First-principles data

| formula | space group | case | method | result | lab value |
|---|---|---|---|---|---|
| In4P3Sb | Amm2 | - | r2SCAN | cell parameter a 4.287 angstrom; unit-cell parameter b 8.595 angstrom; lattice parameter c 12.15 angstrom; density ρ 4.999 g/cm3; nearest-neighbor distance averaged over all atoms 2.593 angstrom | - |
| Tm7Co4InGe12 | P4/m | - | PBE | cell parameter a 10.30 angstrom; lattice parameter c 4.168 angstrom | - |
| MoSeTe | P-3m1, no. 164 | -2.4% biaxial strain parallel to (0001) | rev-vdW-DF2 | cell parameter a 3.336 angstrom; lattice parameter c 13.72 angstrom; density ρ 7.596 g/cm3; nearest-neighbor distance averaged over all atoms 2.595 angstrom; shortest Se–neighbor distance in the first coordination shell 2.538 angstrom; maximum first-shell Se–neighbour separation r_max 2.538 angstrom | - |
| AlB5P6 | P-62m | at 6 GPa | PBE+D3(BJ) | cell parameter a 5.707 angstrom; lattice parameter c 6.101 angstrom; density ρ 2.575 g/cm3; nearest-neighbor distance averaged over all atoms 1.875 angstrom; shortest Al–neighbor distance in the first coordination shell 2.155 angstrom; maximum first-shell Al–neighbour separation r_max 2.155 angstrom | - |
| Cu3Au7 | C2, no. 5 | +1.5% biaxial strain parallel to (100) | PBE | cell parameter a 9.731 angstrom; unit-cell parameter b 5.069 angstrom; lattice parameter c 7.348 angstrom; density ρ 15.53 g/cm3; nearest-neighbor distance averaged over all atoms 2.758 angstrom; shortest Cu–neighbor distance in the first coordination shell 2.725 angstrom | - |
| AlGaO3 | R3c, no. 161 | -1% strain applied along the [1-100] axis | PBEsol | cell parameter a 4.855 angstrom; lattice parameter c 13.23 angstrom; density ρ 5.303 g/cm3; nearest-neighbor distance averaged over all atoms 1.879 angstrom; shortest O–neighbor distance in the first coordination shell 1.869 angstrom; maximum first-shell O–neighbour separation r_max 2.097 angstrom | - |
| Al4MnO7 | C2/c, no. 15 | - | PBE+U | cell parameter a 12.62 angstrom; unit-cell parameter b 8.839 angstrom; lattice parameter c 5.394 angstrom; angle β between the conventional lattice vectors a and c 105.8 deg | - |
| marcasite-type copper diselenide | - | -1.6% biaxial strain parallel to (001) | PBEsol | cell parameter a 4.895 angstrom; unit-cell parameter b 6.014 angstrom; lattice parameter c 3.795 angstrom; density ρ 6.585 g/cm3; nearest-neighbor distance averaged over all atoms 2.398 angstrom; shortest Se–neighbor distance in the first coordination shell 2.356 angstrom | CuSe2 (Pnnm): a = 5.025, b = 6.194, c = 3.745 Å (diffraction, on the paper's own axes) |
| Ho5Mn3Co18B4 | P6/mmm | - | PBE | cell parameter a 4.985 angstrom; lattice parameter c 17.57 angstrom | - |
| Bi2Sb4SeTe8 | Cm, no. 8 | +4.5% biaxial strain parallel to (100) | r2SCAN+D3(BJ) | cell parameter a 21.88 angstrom; unit-cell parameter b 4.485 angstrom; lattice parameter c 11.94 angstrom; density ρ 6.494 g/cm3; nearest-neighbor distance averaged over all atoms 2.998 angstrom; shortest Sb–neighbor distance in the first coordination shell 2.718 angstrom | - |
| Nb5N6 | P63/mcm | - | r2SCAN | cell parameter a 5.209 angstrom; lattice parameter c 10.41 angstrom; density ρ 7.450 g/cm3; nearest-neighbor distance averaged over all atoms 2.149 angstrom | a = 5.193, c = 10.38 Å (diffraction) |
| ordered W0.25Mo0.75Se1.25Te0.75 | P3m1, no. 156 | pressure: 4 GPa | rev-vdW-DF2 | cell parameter a 3.340 angstrom; lattice parameter c 25.69 angstrom; density ρ 8.355 g/cm3; nearest-neighbor distance averaged over all atoms 2.577 angstrom; shortest Mo–neighbor distance in the first coordination shell 2.529 angstrom; maximum first-shell Mo–neighbour separation r_max 2.703 angstrom | - |